At the PBE level, rhombohedral ScB3P4 (R3m) (at 3 GPa) shows a DOS near EF (about ±0.2 eV) of 0.399 states/eV per atom.
According to PBEsol, TaNb2V2N5 (R3m) (at 8 GPa) has a DOS near EF (about ±0.2 eV) of 0.618 states/eV per atom.
At the PBEsol level, orthorhombic nickel monosilicide (Pnma) (-1% uniaxial strain along [010]) shows a DOS near EF (about ±0.2 eV) of 0.247 states/eV per atom, a strain energy per atom of 0.395 meV per atom and a uniaxial normal stress (compression negative) of -1.201 GPa.
According to PBE, orthorhombic Al4Cu3Ni (Pmmm) (+3.6% uniaxial strain along [100], other dimensions held) (remark: doubtful: the k-mesh, or the interpolation on it, may be too coarse) has a DOS near EF (about ±0.2 eV) of 0.219 states/eV per atom.
According to optB88-vdW, hexagonal InAg2 (P63/mmc) has a DOS near EF (about ±0.2 eV) of 0.268 states/eV per atom.
At the LDA level, CdSbSnI (Pmmn) shows a DOS near EF (about ±0.2 eV) of 0.369 states/eV per atom.
According to PBE, CsBiO3 (Pm-3m) (remark: doubtful) has a DOS near EF (about ±0.2 eV) of 0.575 states/eV per atom.
According to PBE, trigonal NbMnP2 (P-3m1) (on the lattice of MnVP2) has a DOS near EF (about ±0.2 eV) of 0.540 states/eV per atom, a Fermi velocity averaged over the Fermi surface of 3.391 10⁵ m/s, a spin polarisation in the vicinity of the Fermi level of 1.33 % and a largest on-site spin moment of 1.320 Bohr magnetons.
According to r²SCAN, tetragonal NbTiSr2O6 (P4/mmm) (+3% biaxial strain in the (001) plane) has a DOS near EF (about ±0.2 eV) of 0.236 states/eV per atom, a strain energy per atom of 26.01 meV per atom and a half-trace of the in-plane stress tensor (compression negative) of 10.27 GPa.
At the LDA level, AgIn (P3m1) (+1.6% biaxial strain in the (0001) plane) (remark: doubtful: the k-mesh, or the interpolation on it, may be too coarse) shows a DOS near EF (about ±0.2 eV) of 0.349 states/eV per atom.
According to PBE, hexagonal NbTaC2 (P-6m2) (+1.5% biaxial strain in the (0001) plane) has a DOS near EF (about ±0.2 eV) of 0.873 states/eV per atom, a strain energy per atom of 9.373 meV per atom and a half-trace of the in-plane stress tensor (compression negative) of 8.445 GPa.
At the rSCAN level, TiTaRuCu (P4mm) shows a DOS near EF (about ±0.2 eV) of 0.518 states/eV per atom and a Fermi velocity averaged over the Fermi surface of 2.814 10⁵ m/s.
According to r²SCAN, tetragonal FeCo2 (I4/mmm) has a DOS near EF (about ±0.2 eV) of 0.680 states/eV per atom, a Fermi velocity averaged over the Fermi surface of 4.431 10⁵ m/s, a spin polarisation in the vicinity of the Fermi level of -63.67 % and a largest on-site spin moment of 2.842 Bohr magnetons.
At the PBEsol level, rhombohedral TaNb (R-3m) shows a DOS near EF (about ±0.2 eV) of 1.415 states/eV per atom.
According to WC, Zr2Fe4SnC (P4/mmm) (remark: doubtful) has a DOS near EF (about ±0.2 eV) of 0.288 states/eV per atom.
According to RPBE, tetragonal Sn2BaP2 (I4/mmm) (on the lattice of BaZn2P2) has a DOS near EF (about ±0.2 eV) of 0.345 states/eV per atom.
According to rSCAN, a sheet of Nb3Se4 has a DOS near EF (about ±0.2 eV) of 0.603 states/eV per atom.
At the LDA level, SiIn (P63mc) shows a DOS near EF (about ±0.2 eV) of 0.438 states/eV per atom, a Fermi velocity averaged over the Fermi surface of 8.296 10⁵ m/s and a relative energy vs. the I-4m2 polymorph of 113.9 meV per atom.
At the r²SCAN level, monoclinic RhRu2 (C2/c) (+1.2% uniaxial strain along [001]) shows a DOS near EF (about ±0.2 eV) of 0.857 states/eV per atom, a strain energy per atom of 2.201 meV per atom and a uniaxial normal stress (compression negative) of 4.611 GPa.
At the PBE level, HfSnSe4 (Cmmm) shows a DOS near EF (about ±0.2 eV) of 0.172 states/eV per atom.
According to PBE, monoclinic Ni4Co2FeMn (C2/m) (-3.6% uniaxial strain along [001], other dimensions held) has a DOS near EF (about ±0.2 eV) of 1.012 states/eV per atom, a spin polarisation in the vicinity of the Fermi level of -2.70 % and a largest on-site spin moment of 2.735 Bohr magnetons.
According to PBE+D3(BJ), InCuH2O2 (P-4m2) (at 6 GPa) (remark: doubtful) has a DOS near EF (about ±0.2 eV) of 0.088 states/eV per atom.
At the LDA level, trigonal MoTiS3Se (P3m1) (remark: doubtful) shows a DOS near EF (about ±0.2 eV) of 0.218 states/eV per atom.
Measurements on unstrained NiFe (alloy, Fm-3m) find an ordered moment of 2.6 μB (for Fe, neutron diffuse scattering). According to PBEsol, tetrataenite (NiFe) (+2% biaxial strain in the (001) plane) has a DOS near EF (about ±0.2 eV) of 0.657 states/eV per atom, a Fermi velocity averaged over the Fermi surface of 4.448 10⁵ m/s, a spin polarisation in the vicinity of the Fermi level of -47.99 %, a largest on-site spin moment of 2.608 Bohr magnetons and a half-trace of the in-plane stress tensor (compression negative) of 5.688 GPa.